Simulation summary

Within LAK, stannite copper cadmium germanium selenide (I-42m) (remark: doubtful) is found to have a calculated widest DOS gap near the Fermi level E_F of 0.431 eV. In experiments on Cu2CdGeSe4 (I-42m), the band gap is 1.2 eV (tetragonal stannite, single crystal, 300 K, optical absorption).

Within r2SCAN meta-GGA, manganese-site rhenium in In2CuMnS4 (I-42m) (1 out of 4) is found to have an average DOS within approximately ±0.4 eV of the Fermi level of 0.287 states/eV per atom, a near-E_F spin polarization of -9.86 %, a net spin magnetization integrated over the cell of 14.26 μ_B and a largest on-site spin moment of 4.357 μ_B.

Within r2SCAN+rVV10, a neutral ruthenium-on-cobalt antisite in MgRuCoSi (F-43m) (32 atoms per supercell, pure elements as reference) is found to have a ΔE_f of -0.05 eV.

the (100) Rb2MnHgCl6 surface (Fm-3m) (slab thickness = 14.4 Å) was studied in HISS (remark: not the ground state), where its magnetic moment equals 0.50 μB/atom.

the (110) Nb5Mo4Cu surface (P4/mmm) (slab thickness = 9.1 Å) was studied in HSE12s (remark: doubtful: it includes the strain energy of another functional's geometry), where its E_surf equals 2.67 J/m².

Gold-site mercury in KAuSe (Cmcm) (1 out of 8) was studied in DFT (PBEsol), where its net spin magnetization integrated over the cell equals 1 μ_B and its largest on-site spin moment equals 0.197 μ_B.

the (10-10) Al2GaB3N6 surface (P31m) (slab thickness = 4.3 Å) was studied in HSE06@PBE, where its ionization potential (IP) equals 5.86 eV.

TaNb3C2N2 (P-6m2) was studied in DFT (PBEsol), where its K_0 equals 330 GPa.

Within HSE06 hybrid DFT, Hg substituting for Al in MnIr3Al2 (P-3m1) (1 in 12) is found to have an average DOS within approximately ±0.4 eV of the Fermi level of 0.211 states/eV per atom, a near-E_F spin polarization of 36.40 % and a largest on-site spin moment of 4.141 μ_B.

Within DFT (PBEsol), ScTi2Ru3 (P4/mmm) is found to have a lowest Γ-point phonon frequency excluding acoustic modes (imaginary reported as negative) of 106.6 1/cm.

Within DD-r2SCANH, a neutral rubidium-on-potassium antisite in RbK2Bi (Fm-3m) (supercell of 32 atoms) is found to have a calculated widest DOS gap near the Fermi level E_F of 1.262 eV and a calculated HOMO-LUMO energy gap ΔE_HL of 1.262 eV.

Within DFT-LDA, BaIr2BAs (I4mm) is found to have an average DOS within approximately ±0.2 eV of the Fermi level of 0.289 states/eV per atom.

A (010) slab of indium monobismuthide (InBi) (Pmmn) (slab thickness = 11.3 Å) was studied in r2SCAN meta-GGA (remark: doubtful: it includes the strain energy of another functional's geometry), where its E_surf equals 0.37 J/m².

Within HSE06 hybrid DFT, the (010) Fr2Tl3I5 surface (C2/m) (slab thickness = 5.1 Å) is found to have an average nearest-neighbor distance ⟨d_NN⟩ of 3.379 Å, a slab thickness d between the centres of the outermost atoms of 2.896 Å and a separation of the closest pair of atoms of 3.279 Å.

The (100) surface of WTi3Mo2C6 (C2/m) (13.7 Å film) was studied in optB88-vdW, where its E_vac − E_F equals 4.21 eV.

Within HSE06 hybrid DFT, a (001) film of NiCuTe (about 12 Å thick (on the ordered crystal's own axes), with Mn for the outermost Cu) is found to have a calculated E_gap of 0.00 eV.